Simulation summary

| formula | space group | system | theory | remark | result | lab value |
|---|---|---|---|---|---|---|
| monoclinic Ag<sub>3</sub>Cu<sub>3</sub>Al<sub>2</sub> | No. 6 | - | GGA-PBE | - | electronic density of states near the Fermi level (within about 0.2 eV) 0.267 states/eV per atom | - |
| LiH | P63/mmc | - | vdW-DF | without LO-TO splitting | highest Γ-point phonon frequency 1004 cm⁻¹ | LiH (Fm-3m): highest zone-centre phonon = 592 cm⁻¹ (zone-centre TO phonon) |
| tetragonal LaTaO<sub>4</sub> | No. 115 | - | MS2 | - | electron band mass 0.83 mₑ | - |
| TaAl3 | Imm2 | - | GGA-PBE | - | electronic density of states near the Fermi level (within about 0.2 eV) 0.383 states/eV per atom; mean magnitude of the group velocity on the Fermi surface 6.628 10⁵ m/s; direction-averaged Drude plasma frequency 6.043 eV; product of resistivity and electron mean free path, averaged over directions 11.54 10⁻¹⁶ Ω m² | - |
| trigonal AuCuSnBi | No. 156 | - | GGA-PBEsol | - | lowest optical phonon frequency at Γ (imaginary shown as negative) 74.23 cm⁻¹ | - |
| monoclinic In<sub>3</sub>As<sub>2</sub>Sb | No. 8 | Cm ordering, 44% unlike pairs | MACE-MPA-0 (machine-learned potential) | - | formation energy -0.19 eV/atom | - |
| CoAgAl2 | P4/mmm | on the lattice of CoCuAl2 | GGA-PBEsol | - | mean nearest-neighbour (NN) spacing 2.450 Å; mean distance between the silver site and the 14 closest atoms 2.739 Å | - |
| trigonal Pb<sub>3</sub>Se<sub>2</sub>Te | No. 164 | -0.75% (0001) biaxial strain | PW91 | - | strain energy 0.763 meV/atom; mean in-plane stress σ<sub>∥</sub> (positive = tensile) -0.508 GPa | - |
| trigonal K<sub>3</sub>NaCr<sub>2</sub>O<sub>8</sub> | No. 164 | - | SCAN | - | calculated bandgap 3.16 eV | - |
| trigonal CsTlSnF<sub>6</sub> | No. 156 | - | GGA-PBE | - | formation energy -2.51 eV/atom | - |
| rhombohedral YAlN<sub>2</sub> | No. 166 | - | HSE | - | calculated direct gap E<sub>g</sub>,dir 3.303 eV | - |
| GeSb2Te4 | R3m | -3% biaxial strain in the (0001) plane | rev-vdW-DF2 | - | cell volume per atom 30.3 Å³ per atom | - |
| BiInTe3 | - | sheet | HSE06@PBE | doubtful | valence band maximum below the vacuum level 4.61 eV | - |
| Ge2CO6 | C222 | - | GGA-PBE | - | calculated direct gap E<sub>g</sub>,dir 3.499 eV | - |
| Cu2NBr | C2 | - | r²SCAN+D3(BJ) | - | electronic density of states near the Fermi level (within about 0.2 eV) 0.524 states/eV per atom; mean magnitude of the group velocity on the Fermi surface 4.813 10⁵ m/s | - |
| K2Pb2PSb | P3m1 | - | PW91 | - | calculated direct gap E<sub>g</sub>,dir 0.305 eV | - |
| SrC2N2S2 | C2/c | -3% biaxial strain in the (001) plane | r²SCAN | - | cell volume per atom 18.4 Å³ per atom | unstrained SrC2N2S2 (C2/c): volume = 19.12 Å³/atom (diffraction) |
| monoclinic LiInW<sub>2</sub>O<sub>8</sub> | No. 15 | - | HSE06@PBE | - | calculated direct gap E<sub>g</sub>,dir 5.010 eV | - |
| orthorhombic Ga<sub>2</sub>AlN<sub>3</sub> | No. 44 | - | GGA-PBEsol | - | static ε<sub>r</sub> 9.7 | - |
| BiNbTe4 | P21/m | - | r²SCAN+D3(BJ) | - | a-axis lattice constant 6.783 Å; lattice parameter b 3.732 Å; lattice constant c 14.24 Å; D<sub>calc</sub> 7.483 g cm⁻³; mean nearest-neighbour (NN) spacing 2.860 Å; angle β between the conventional lattice vectors a and c 90.69 deg | - |
| cristobalite-like GeSe<sub>2</sub> | No. 122 | - | DFT-LDA | - | cell volume per atom 25.0 Å³ per atom | - |
| tetragonal SnSiO<sub>4</sub> | No. 82 | +1% (110) biaxial strain | WC | - | strain energy 0.304 meV/atom; mean in-plane stress σ<sub>∥</sub> (positive = tensile) 0.408 GPa | - |
| rhombohedral Cs<sub>6</sub>OCl<sub>4</sub> | No. 167 | -2% (0001) biaxial strain | HSE06@PBE | - | calculated direct gap E<sub>g</sub>,dir 3.416 eV | - |
| trigonal LuInGa<sub>2</sub>O<sub>6</sub> | No. 164 | biaxially strained by -3% in the (0001) plane, cell otherwise fixed | PET-OMat-S (machine-learned potential) | - | strain energy 28.03 meV/atom; mean in-plane stress σ<sub>∥</sub> (positive = tensile) -13.36 GPa | - |